Simulation summary

formula; symmetry; system; observed; theory; calculated bandgap energy [eV]
cubic La₃Cu₃Sb₄; I4̄3d, no. 220; +1.5% biaxial strain parallel to (110); -; PBE0; 1.09
tetragonal CuZnHgBSe₄; I4̄, no. 82; -1% strain applied along the [100] axis; -; HSE06; 1.33
rhombohedral LaAlS₃; R3̄c, no. 167; -; -; PBEsol; 1.31
tetragonal AuInS₂; P4₂/m, no. 84; +1% biaxial strain parallel to (001); -; HSE06; 3.73
orthorhombic La₂Cu₂O₅; Pbam, no. 55; +1.2% biaxial strain parallel to (001); -; r²SCAN; 0.00
NiAgPd2In2; P3m1; -; -; r²SCAN; 0.00
trigonal Ca₂AlGaSn₂H₂; P3m1, no. 156; -; -; SG4; 0.27
tetragonal CaAl₂S₄; I422, no. 97; +0.8% strain applied along the [100] axis; unstrained CaAl2S4 (Fddd): band gap 4.83 eV (single crystal, 13 K, optical absorption); PBEsol; 3.32
tetragonal BaMoO₄; -; +1.5% biaxial strain parallel to (001); BaMoO4 (I41/a): optical gap 4.43 eV (at an unstated temperature, by optical absorption, on a single crystal); HSE06; 5.68
cubic Mn₄FeRu₃Ni₄Ga₄; P4̄3m, no. 215; -0.75% strain applied along the [111] axis; -; HSE06; 0.00
triclinic Zr₂Mo₃WO₁₆; P1, no. 1; -; -; HSE06; 4.44
rhombohedral Ag₂Zn₃Ga₃; R32, no. 155; -; -; HSE06; 0.00